DFT results

Fe2BSb (space group P21), +2.25% biaxial strain in the (001) plane
functional: r2SCAN
average DOS within approximately ±0.2 eV of the Fermi level: 0.453 states/eV per atom
electron spin polarization in an energy window around EF: -41.42 %
maximum spin magnetic moment on a single atom: 2.659 μ_B

GeSn4 (space group R-3m, #166), +1.2% axial strain in the [010] direction
functional: PBEsol
average DOS within approximately ±0.2 eV of the Fermi level: 0.083 states/eV per atom

zinc blende cadmium(II) sulfide, under 2 GPa
functional: r2SCAN
volume per atom: 24.7 Å³ per atom
experiment: CdS (F-43m) at ambient pressure: volume 24.81 Å³/atom (diffraction)

HfTiO4 (space group P-4m2), at 6 GPa
functional: r2SCAN
volume change: -2.953 %

Cd3Br4Cl2 (space group P-1, #2), (100)-plane biaxial strain: -3.6%
functional: r²SCAN+D3(BJ)
cell parameter a: 6.757 Å
cell length b: 6.573 Å
lattice constant c: 6.579 Å
calculated density: 5.060 g/cm^3
⟨dNN⟩: 2.685 Å
shortest Br–X distance (X in the first shell): 2.746 Å

KNaSbNbO6 (space group F-43m, #216), (110)-plane biaxial strain: +1.5%
functional: PBEsol
remark: doubtful
electron effective mass: 0.34 m_0

PCoO3 (space group P4mm, #99), under 5 GPa
functional: PBE
volume per atom: 10.1 Å³ per atom

WMo2 (space group P-3m1), +1.2% uniaxial strain along [0001]
functional: LDA
calculated band gap Eg: 0.00 eV